Simulation summary

SnRbCsCl6 in F-43m by SevenNet-l3i5 (machine-learned potential) -> bulk modulus 9 GPa
PtMoSi in F-43m by GGA-PBEsol -> bulk modulus 206 GPa
NbAs in I41md by GGA-PBE -> bulk modulus 159 GPa [lab value: bulk modulus = 180 GPa (tetragonal, high-pressure XRD)]
RuGe in Pm-3m by r²SCAN -> bulk modulus 235 GPa